Within WC, NiGe2 in Pnnm, #58 is found to have an average DOS within approximately ±0.4 eV of the Fermi level of 0.394 states/eV per atom.
Within PBEsol, NiCu2Al3 in P-3m1, #164 is found to have a computed energy gap of 0.00 eV.
Within PET-OMAD-S (machine-learned potential), ordered Sr0.5Ca0.5F2 in P4/mmm, #123 is found to have a mixing enthalpy with respect to Fm-3m CaF2 and Fm-3m SrF2 of 13.73 meV atom⁻¹.
Ba2SrWO6 in I4/m, #87 was studied in HSE06, where its computed smallest direct gap equals 4.419 eV.
Hg2Cd2Se3Te in P-4m2, #115 was studied in Stillinger-Weber (force field), where its atomic volume equals 29.2 Å³/atom.
Within r2SCAN, KGeH3 in P21/m, #11 is found to have a lattice parameter along the a axis of 4.787 Å, a unit-cell parameter b of 5.371 Å, a lattice parameter c of 6.955 Å, a theoretical density of 2.269 g/cm3, an average nearest-neighbor distance of 1.848 Å and a conventional-cell β of 110.1 degrees.
Within DD-r²SCANH, beta-cristobalite SiO2 in I-42d, #122 is found to have a computed smallest direct gap of 10.58 eV. Experimentally, SiO2 (P42/mnm) has an optical gap of 8.75 eV (single crystal, 290 K, optical absorption threshold).
Within SevenNet-l3i5 (machine-learned potential), Fe2CoIr6 in P-31m, #162 is found to have a vt (polycrystal) of 2.484 km/s and an elastic Debye temperature θD of 346.7 K.
cubic Sr2IrNiO6 was studied in HSE06, where its theoretical density equals 7.154 g/cm3, its average nearest-neighbor distance equals 2.091 Å, its lattice parameter along the a axis equals 7.856 Å and its average distance d_avg from Sr to the 12 nearest atoms equals 2.778 Å.
InBN2 in P-4m2, #115 was studied in HSEsol, where its computed smallest direct gap equals 1.940 eV.
Within r²SCAN+D4, Sr2AuO2Br in R-3m, #166 (using the Sr2AgO2Br cell parameters) is found to have an average electronic part of the relative permittivity of 3.673, a long-wavelength index of refraction (isotropic average) of 1.917 and an optical birefringence (extraordinary minus ordinary) of -0.001.
ZrAgGa5 in P4/mmm was studied in PET-OMat-S (machine-learned potential), where its elastic tensor component C44 equals 24.74 GPa, its isotropic Poisson ratio (VRH) equals 0.381, its polycrystalline longitudinal elastic wave velocity vl equals 3.842 km/s, its vt (polycrystal) equals 1.686 km/s and its elastic Debye temperature θD equals 213.4 K.